Q: What does DFT (r2SCAN) give for Mn₂Na₂O₁₉Ti₇ (C2/m)?
A: The largest local magnetic moment (spin contribution) is 2.820 μB.

Q: What does PBE+U give for GaLiO₇V₂ (C2)?
A: The largest local magnetic moment (spin contribution) is 0.000 μB.

Task: estimate the DFT-LDA result for an isolated sheet of S₂V (lattice parameters set to MoS₂ values) (remark: doubtful: the smearing may have much effect on the result).
Answer: largest local magnetic moment (spin contribution) 0.000 μB

Q: What does DFT (r2SCAN) give for CoIrO₆Pt₂ (Cmmm)?
A: The largest local magnetic moment (spin contribution) is 2.710 μB.

Q: What does DFT (PBE) give for CsCl-type CuTi (remark: doubtful)?
A: The largest local magnetic moment (spin contribution) is 0.610 μB, the Hill-averaged Poisson ratio is 0.345, the longitudinal acoustic velocity (polycrystalline average) is 5.455 km/s, the shear sound speed (polycrystalline) is 2.656 km/s and the Debye temperature from elastic wave velocities is 362.8 K.
In the lab, Cu0.5Ti0.5 (alloy, amorphous) shows a Debye temperature of 326 K (calorimetric, melt-spun ribbon, from low-temperature T^3 term, pulse calorimetry). In the lab, CuTi (amorphous) shows a Poisson's ratio of 0.36 (293 K).

Task: estimate the LDA (VWN) result for Ce₂O₆ScY (P3m1) (under 8 GPa).
Answer: largest local magnetic moment (spin contribution) 0.843 μB

Q: What does WC give for Mn₂Sb₂Yb (P3̄m1) (-1% isotropic strain within the (0001) plane)?
A: The largest local magnetic moment (spin contribution) is 3.554 μB.
Measurements on unstrained Mn2Sb2Yb (trigonal CaAl2Si2-type, P-3m1) find an ordered moment of 3.6 μB (for Mn, neutron diffraction).

Task: estimate the DFT (r2SCAN) result for Co₂Nb₄O₁₃Rb₂ (C2/m).
Answer: largest local magnetic moment (spin contribution) 2.690 μB

Task: estimate the PBE+U result for AgCrO₂ (C2/m).
Answer: largest local magnetic moment (spin contribution) 2.921 μB

Task: estimate the DFT (r2SCAN) result for Cr₂La₄O₁₂Ti (R3̄).
Answer: largest local magnetic moment (spin contribution) 1.970 μB

Task: estimate the LAK result for FeLaS₃ (R3m).
Answer: largest local magnetic moment (spin contribution) 3.502 μB

Task: estimate the DFT (r2SCAN) result for Co2FeAl3O8 (R-3m).
Answer: largest local magnetic moment (spin contribution) 4.090 μB